DFT results

As measured, HgS (F-43m) has a volume of 25.05 Å³/atom (diffraction).
Task: estimate the r2SCAN result for β-HgS [F-43m].
Answer: V/N 26.2 Å³ per atom

Task: estimate the rev-vdW-DF2 result for a sheet of Ga4TeSeS2 [Cm] (2 layers).
Answer: CBM effective mass 0.18 m₀